full-Heusler NbNi₂Sn
functional: PET-OMat-S (machine-learned potential)
V/N: 14.8 Å³/atom
experiment: volume = 14.74 Å³/atom (diffraction)